SrIn2P2 (strontium indium phosphide) in No. 194 by DFT (PBEsol) => atomic volume 26 Å^3/atom [experiment: volume 25.86 Å³/atom (90 K, diffraction)]
intermetallic VFe2Al in No. 71, Zn substituting for Fe (Zn(Fe)), under +2% of biaxial strain in the (110) plane, 12.5% Zn by DFT (PBE) => unit-cell edge length a 4.022 Å, unit-cell parameter b 4.125 Å, c lattice constant 5.833 Å, average bond length at the dopant site (8 nearest neighbors) 2.544 Å, lattice volume change on a per-atom basis 1.267 %
L12 Pt3Pb, Cd substituting for Pb (Cd(Pb)), 1 in 8 by rev-vdW-DF2 => ΔE_sub -1.1 eV
(11-20)-oriented Al2PAs surface in No. 160, 9.9 Å film by revPBE (remark: doubtful: it includes the strain energy of another functional's geometry) => specific surface energy 0.7 J m⁻²
NbSnS4 (niobium tin sulfide), 2D sheet by DFT (PBEsol) => average DOS within approximately ±0.4 eV of the Fermi level 0.352 states/eV per atom
SnPtSe4 (tin platinum selenide) in No. 74, (110) surface plane, 8.2 Å film by DFT (PBE) => mean nearest-neighbour distance 2.520 Å, slab thickness d between the centres of the outermost atoms 6.158 Å, minimum distance between any two atoms 2.441 Å
ScIn2AlN4 (scandium indium aluminum nitride) in No. 65 by DFT (PBE) => conduction-band effective mass 0.13 m₀
CdHg4Se4Te in No. 44, Zn substituting for Hg (Zn(Hg)) (site 4 of 4), 1 in 12 by PET-OMat-S (machine-learned potential) => ΔE_sub -0.9 eV
BiAsSe2Te in No. 160, 2D sheet, 1 layer by PBE+D3(BJ) => conduction-band effective mass 0.10 m₀
intermetallic SrCaZr2Al8 in No. 8, neutral Al on the Zr site (Al(Zr)) (next to 12 Al, 1 Sr and 3 Zr), 36-atom cell by DFT (PBEsol) => average DOS within approximately ±0.4 eV of the Fermi level 0.477 states/eV per atom
(100)-oriented intermetallic Ni3Fe surface in No. 139, 7.1 Å film by DFT (LDA) => magnetic moment per atom 1.2 Bohr magnetons per atom
CuGaSSe in No. 156 by r2SCAN+D3(BJ) => average DOS within approximately ±0.4 eV of the Fermi level 0.215 states/eV per atom